Calculated properties

hexagonal SmFe6As3P (P-6m2, hexagonal)
functional: PBE
ΔE$_{f}$: -0.42 eV per atom

rhombohedral thallium arsenic selenide (Tl$_{3}$AsSe$_{3}$) (R3m)
functional: LDA
remark: doubtful: the gap is so narrow that the bands may be crossed or inverted
theoretical band gap: 0.05 eV
experiment: band gap = 1.3 eV

Zr2Rh4AlPb (R-3m)
functional: PET-OMAD-S (machine-learned potential)
volume per atom: 16.5 Å^3/atom

orthorhombic InRh$_{2}$Ge$_{3}$ (Fmm2)
functional: PET-MAD-S 1.6 (machine-learned potential)
remark: without LO-TO splitting
highest phonon wavenumber at q = 0 (without LO–TO splitting): 263 cm⁻¹

monoclinic Ge$_{4}$Sb$_{3}$Br$_{3}$ (P2$_{1}$/m)
functional: HSE06
theoretical band gap: 0.00 eV

trigonal Ti$_{3}$GeO$_{8}$ (P3m1), (11$\bar{2}$0)-plane biaxial strain: -1%
functional: PBEsol
strain energy per atom: 1.513 meV per atom
average in-plane stress (tensile positive): -0.922 GPa

cubic Cr$_{4}$AlCuS$_{8}$ (F$\bar{4}$3m), (001)-plane biaxial strain: +1.5%
functional: PBE
frequency of the lowest Γ-point optical mode (negative values denote imaginary frequencies): 115.0 cm⁻¹

orthorhombic Pd$_{2}$CoMn (Pmmm)
functional: PBE
net magnetic moment μ: 1.59 μ_B/atom

Ti2CO2 (I-4m2), on the lattice of Ge2CO2
functional: PBE+D3(BJ)
frequency of the lowest Γ-point optical mode (negative values denote imaginary frequencies): 147.9 cm⁻¹

tetragonal bismuth oxytelluride (Bi$_{2}$O$_{2}$Te) (I4/mmm), using the Bi$_{2}$O$_{2}$Se cell parameters
functional: PBE
single-crystal elastic constant C44: 48.01 GPa

orthorhombic CsCNS (Pnma), under +2.4% shear between [010] and [001]
functional: PET-OMAD-S+D3(BJ) (machine-learned potential)
strain energy per atom: 0.044 meV per atom
shearing stress: 0.029 GPa

tetragonal NbNaO$_{2}$S (P4/mmm), at p = 10 GPa
functional: BLYP
remark: doubtful
harmonic average of the effective mass of holes over crystal directions: 0.207 mₑ

cesium silver bismuth chloride double perovskite (Fm$\bar{3}$m)
functional: r2SCAN
CBM effective mass: 0.38 mₑ

trigonal Al$_{3}$InN$_{3}$As (P3m1), (0001)-plane biaxial strain: +3%
functional: PBEsol
unit-cell edge length a: 3.481 angstrom
c: 11.25 angstrom
theoretical density: 4.399 g cm⁻³
mean nearest-neighbor separation: 2.013 angstrom
shortest bond length from In to its first coordination sphere: 2.143 angstrom
maximum distance from In to its first-shell neighbors: 2.219 angstrom

PbSn (P4/mmm)
functional: r2SCAN+rVV10
theoretical band gap: 0.00 eV

monoclinic AlIn$_{5}$N$_{6}$ (Cm)
functional: MACE-MPA-0 (machine-learned potential)
volume per atom: 15.1 Å^3/atom

ZrTiN2 (P4/mmm), at 6 GPa
functional: r2SCAN
volume per atom: 10.7 Å^3/atom

orthorhombic CoMnTe$_{2}$ (Pmma), -3% biaxial (001) strain at constant perpendicular cell length
functional: AM05
net magnetic moment μ: 0.49 μ_B/atom

monoclinic Al$_{3}$InP$_{2}$As$_{2}$ (Pm), (001)-plane biaxial strain: +2.4%
functional: PBE
frequency of the lowest Γ-point optical mode (negative values denote imaginary frequencies): 56.62 cm⁻¹

tetragonal Cu$_{2}$Al$_{3}$Ru (P4mm), at p = 1.5 GPa
functional: PBE
electronic density of states near the Fermi level (within about 0.2 eV): 0.566 states/eV per atom

TiW (Pm-3m), -2.4% uniaxial strain along [111]
functional: PBE
unit-cell edge length a: 3.173 angstrom
theoretical density: 12.05 g cm⁻³
mean nearest-neighbor separation: 2.686 angstrom
shortest bond length from W to its first coordination sphere: 2.686 angstrom
maximum distance from W to its first-shell neighbors: 2.768 angstrom
mean transverse normal strain: 0.957 %

CuAu-I ordered GaInAs$_{2}$
functional: r2SCAN+rVV10+SOC
frequency of the lowest Γ-point optical mode (negative values denote imaginary frequencies): 62.19 cm⁻¹

monoclinic ZrSiN$_{2}$O (P2$_{1}$)
functional: PBE
volume per atom: 16.1 Å^3/atom

tetragonal ScBN$_{2}$ (P4/mmm)
functional: PBE
volume per atom: 9.4 Å^3/atom

orthorhombic Al$_{3}$Mg (Cmmm), (001)-plane biaxial strain: -1.5%
functional: r2SCAN
electronic density of states near the Fermi level (within about 0.2 eV): 0.346 states/eV per atom
average in-plane stress (tensile positive): -2.440 GPa

cubic cobalt (Co) (Fm$\bar{3}$m)
functional: PBEsol
remark: doubtful
theoretical density: 9.322 g cm⁻³
experiment: density = 8.8 g/cm³ (fcc, 298 K)

wurtzite gallium nitride (P6$_{3}$mc), (11$\bar{2}$0)-plane biaxial strain: -3%
functional: PBE+D3(BJ)
volume per atom: 11.1 Å^3/atom
experiment: unstrained GaN (P63mc): volume = 11.52 Å³/atom (diffraction)

tetragonal Rb$_{2}$Cs$_{3}$Br$_{2}$I$_{3}$ (I4/mmm), +2.4% uniaxial deformation along [001], cell otherwise fixed
functional: PBE
CBM effective mass: 0.35 mₑ

orthorhombic PdPtSi$_{2}$ (Pmn2$_{1}$), (010)-plane biaxial strain: +2%
functional: r2SCAN
theoretical band gap: 0.00 eV

beta-germanium tetrabromide, (001)-plane biaxial strain: +3%
functional: rev-vdW-DF2
volume per atom: 35.8 Å^3/atom
experiment: unstrained GeBr4 (P21/c): volume = 34.68 Å³/atom (93 K, diffraction)

Sr3Hf2SnO9 (P4/mmm)
functional: r2SCAN
CBM effective mass: 0.44 mₑ

trigonal Zr$_{3}$Si$_{3}$C$_{4}$Ge$_{2}$ (P3m1)
functional: LDA
remark: doubtful: it includes the strain energy of another functional's geometry
ΔE$_{f}$: 0.05 eV per atom